Computed values

Fe₂PdNi₉ (space group No. 65)
functional: EAM (force field)
bulk modulus B: 160 GPa

B2 NiSi (space group Pm-3m)
functional: GGA-PBE
bulk modulus B: 176 GPa
experiment: NiSi (Pnma): bulk modulus 165 GPa (powder, 300 K, synchrotron X-ray diffraction in a diamond anvil cell)

NiCuAl₂ (space group No. 160)
functional: EAM (force field)
remark: doubtful: it relaxed to a cell whose proportions differ from the given one's by over 8%
bulk modulus B: 81 GPa

TaVIr₂ (space group No. 123)
functional: PET-OMat-S (machine-learned potential)
bulk modulus B: 261 GPa

YScTa₂O₈ (space group No. 3)
functional: MACE-MPA-0 (machine-learned potential)
bulk modulus B: 145 GPa

Li₂PtC₂ (space group No. 164)
functional: GGA-PBE
bulk modulus B: 66 GPa

CoPtSi₂ (space group No. 123)
functional: PET-OMat-S (machine-learned potential)
remark: doubtful: it relaxed to a cell whose proportions differ from the given one's by over 8%
bulk modulus B: 187 GPa

Sc7GaN8 (space group P-6m2)
functional: PET-OMAD-S (machine-learned potential)
bulk modulus B: 165 GPa

Pd (space group Fm-3m)
functional: SevenNet-l3i5 (machine-learned potential)
bulk modulus B: 166 GPa
experiment: bulk modulus 195 GPa

Hg4SSe3 (space group Cm)
functional: LDA
bulk modulus B: 58 GPa

zincblende MgSe
functional: PET-MAD-S 1.6 (machine-learned potential)
bulk modulus B: 47 GPa
experiment: MgSe (Fm-3m): bulk modulus 62.8 GPa (powder, energy-dispersive X-ray diffraction under pressure)

Ba2SrTi3O9 (space group P-3m1)
functional: GGA-PBEsol
bulk modulus B: 182 GPa

Ta₆Cr₇ (space group No. 166)
functional: MACE-MPA-0 (machine-learned potential)
bulk modulus B: 211 GPa

SiGe (space group No. 156)
functional: GFN1-xTB (tight binding)
bulk modulus B: 77 GPa

PtAgCu₃ (space group No. 160)
functional: MACE-MPA-0 (machine-learned potential)
bulk modulus B: 140 GPa

LiCoGa₂ (space group No. 225)
functional: GGA-PBEsol
bulk modulus B: 120 GPa

MgGeN2 (space group R3m)
functional: PET-MAD-S 1.6 (machine-learned potential)
bulk modulus B: 137 GPa

WMoN₂ (space group No. 164)
functional: PET-OMAD-S (machine-learned potential)
bulk modulus B: 358 GPa

Ga₃BP₄ (space group No. 160)
functional: MACE-MPA-0+D3(BJ) (machine-learned potential)
bulk modulus B: 95 GPa

Au (space group Fm-3m)
functional: r²SCAN
bulk modulus B: 155 GPa
experiment: bulk modulus 173 GPa (fcc)

LiAuS₂ (space group No. 2), P1̄ ordering, 64% unlike pairs
functional: SevenNet-l3i5 (machine-learned potential)
bulk modulus B: 16 GPa

TaSi₂C₃ (space group No. 156)
functional: PET-MAD-S 1.6 (machine-learned potential)
bulk modulus B: 209 GPa

TaRhCo₂ (space group No. 123)
functional: SevenNet-0 (machine-learned potential)
bulk modulus B: 223 GPa

Ta₃Al₃C₅ (space group No. 194)
functional: PET-OMat-S (machine-learned potential)
bulk modulus B: 209 GPa

Ba₃PbO (space group No. 221), keeping the Sr₃PbO lattice
functional: GGA-PBEsol
bulk modulus B: 84 GPa

Zn₂TiSiO₆ (space group No. 146)
functional: MACE-MPA-0 (machine-learned potential)
bulk modulus B: 205 GPa

Fe₂PtNi (space group No. 47)
functional: PET-OMat-S (machine-learned potential)
bulk modulus B: 175 GPa

KYF₄ (space group No. 166)
functional: SevenNet-0 (machine-learned potential)
bulk modulus B: 51 GPa

cubic TiC
functional: rVV10
bulk modulus B: 247 GPa
experiment: bulk modulus 242 GPa (rock-salt)

CuInSn2P4 (space group I-4)
functional: GGA-PBEsol
bulk modulus B: 74 GPa

CsCl-type ZrRu
functional: GGA-PBE
bulk modulus B: 189 GPa

Ga4SeS3 (space group P-3m1), P-3m1 order with 17% unlike pairs
functional: PET-OMat-S+D3(BJ) (machine-learned potential)
bulk modulus B: 35 GPa